[DFT-HSE06] ZnTe (space group F-43m), on the r2SCAN+rVV10 structure: calculated lowest direct bandgap = 2.32 eV [measured: band gap = 2.3 eV (bulk)]
[PBE0] I6 Te1 Tl2 (space group No. 14), geometry optimized at the r²SCAN+rVV10 level: calculated energy gap = 2.68 eV [measured: optical gap = 1.47 eV (optical)]
[PET-OMat (a learned potential that was trained on PBE), at its own relaxed structure and not DFT's] L21 Ni₂TiGa: mean atomic volume = 12.7 Å³ per atom [measured: volume = 12.71 Å³/atom (diffraction)]
[PBE0] O'3-sodium nickel dioxide: mean atomic volume = 9.8 Å³ per atom [measured: volume = 9.98 Å³/atom (diffraction)]
[PET-OMATPES (a learned potential that was trained on r2SCAN), at its own relaxed structure and not DFT's] anglesite (PbSO4) (space group Pnma): ΔE_f = -1.58 eV per atom [measured: formation enthalpy = -218.5 kcal/mol (291 K)]
[vdW-DF-cx] MgCu2-type ScNi₂: site-resolved spin magnetic moment of Sc = 0.00 μ_B, site-resolved spin magnetic moment of Ni = 0.00 μ_B
[DFT-HSE06] stannite-type copper zinc tin selenide: lattice parameter along the a axis = 5.714 Å, cell parameter along the c axis = 11.490 Å [measured: a = 5.681, c = 11.34 Å (stannite, 300 K)]
[DFT-HSE06] L12 TiRh₃: ΔE_f = -0.79 eV per atom
[r2SCANh] dipotassium monosulfide (space group No. 225): mean atomic volume = 33.9 Å³ per atom [measured: volume = 33.65 Å³/atom (diffraction)]
[revTPSS] apatite pentacalcium fluoride triphosphate: calculated energy gap = 5.80 eV
[SCAN] ferroelectric LiNbO3 (space group R3c): calculated lowest direct bandgap = 4.10 eV [measured: smallest direct gap = 3.9 eV (single crystal, 298 K, direct transition)]
[vdW-DF2] pyrochlore silver metaantimonate: lattice parameter along the a axis = 10.624 Å [measured: a = 10.32 Å (pyrochlore type, X-ray powder diffraction)]
[vdW-DF3-opt2] chalcopyrite copper aluminium disulphide (space group No. 122): calculated energy gap = 1.74 eV [measured: band gap = 3.5 eV (chalcopyrite, direct)]
[G0W0@r2SCAN, plus r2SCAN's shift by spin-orbit coupling] B2 O10 Pb4 S1 (space group No. 14), r²SCAN-relaxed geometry: calculated energy gap = 4.76 eV [measured: band gap = 4.03 eV (monoclinic)]
[BLYP] CaAl₂Si₂O₇(OH)₂·H₂O (space group No. 63): mean atomic volume = 9.4 Å³ per atom [measured: volume = 8.88 Å³/atom (295 K, diffraction)]
[PBE0] chalcopyrite CuGaS2 (space group I-42d), on the r2SCAN structure: calculated energy gap = 2.81 eV [measured: band gap = 2.47 eV (295 K, E0(A) transition)]
[DFT-r2SCAN] K2EuSiSe5 (space group P21/c): ΔE_f = -1.28 eV per atom
[r2SCAN+rVV10] dimolybdenum nitride (space group No. 141): isotropic shear modulus = 96.9 GPa, Young's modulus of a randomly oriented polycrystal = 264 GPa, polycrystalline Poisson's ratio ν = 0.365, elastic constant C11 = 581 GPa, elastic constant C12 = 165 GPa, elastic constant C13 = 253 GPa [measured: Mo2N (fcc, Fm-3m): Young's modulus = 401 GPa (film, nanoindentation)]
[revPBE] Mo1 O7 Te1 Zn2 (space group No. 4): lattice parameter along the a axis = 5.252 Å, b-axis length = 8.962 Å, cell parameter along the c axis = 7.508 Å, unit-cell angle β = 100.76 deg
[revPBE+D3] rock-salt HfN (space group Fm-3m): isotropic shear modulus = 164 GPa, Young's modulus of a randomly oriented polycrystal = 411 GPa, polycrystalline Poisson's ratio ν = 0.254, elastic constant C11 = 630 GPa, elastic constant C12 = 103 GPa, elastic constant C13 = 103 GPa [measured: shear modulus = 202 GPa (cubic), Young's modulus = 464 GPa (NaCl type), Poisson's ratio = 0.25 (cubic), C11 = 679 GPa (rock salt), C12 = 119 GPa (rock salt)]
[DFT-HSE06] NaAsS2 (space group P21/c): calculated lowest direct bandgap = 1.99 eV [measured: band gap = 2.23 eV]
[B3LYP] Cs2Ag2TiS4 (space group P42/mcm): calculated energy gap = 2.98 eV [measured: optical gap = 2.44 eV (at an unstated temperature, from optical measurements)]
[G0W0@r2SCAN] Hg3 Te4 Tl2 (space group No. 15), geometry optimized at the r²SCAN+rVV10 level: calculated lowest direct bandgap = 1.46 eV [measured: optical gap = 0.9 eV (at an unstated temperature)]
[HSE06+D3] As1 S4 Tl3 (space group No. 62): calculated lowest direct bandgap = 2.15 eV [measured: band gap = 1.8 eV]
[vdW-DF3-opt2] K1 O10 V4 (space group No. 63): lattice parameter along the a axis = 3.665 Å, b-axis length = 11.398 Å, cell parameter along the c axis = 18.822 Å [measured: a = 3.678, b = 11.612, c = 18.633 Å (diffraction, on the paper's own axes)]
[r2SCAN+D4] europium diselenide (space group No. 140): ΔE_f = -1.58 eV per atom
[DFT-r2SCAN] wurtz-kesterite Li₂ZnSnSe₄: lattice parameter along the a axis = 6.732 Å, b-axis length = 7.068 Å, cell parameter along the c axis = 10.738 Å, unit-cell angle β = 128.78 deg [measured: a = 6.685, b = 7.03 Å (single crystal, 296 K, single-crystal X-ray diffraction, on the paper's own axes)]
[r2SCAN0] Cr2 O8 Sr3 (space group No. 166): mean atomic volume = 13.6 Å³ per atom [measured: volume = 13.89 Å³/atom (diffraction)]
[BLYP] tetragonal europium(III) vanadate (space group No. 141): magnetization M = 1.00 Bohr magnetons per atom
[DFT-PBE] α-trilithium nitride: mean atomic volume = 11.1 Å³ per atom [measured: volume = 11.36 Å³/atom (diffraction)]
[rev-vdW-DF2] cadmium telluromolybdate (space group No. 113): calculated lowest direct bandgap = 3.17 eV [measured: band gap = 3.59 eV (tetragonal)]
[DFT-r2SCAN] double perovskite Ca₂AlNbO₆: static k value = 23.4 [measured: static permittivity = 27 (ceramic, at 7.02 GHz)]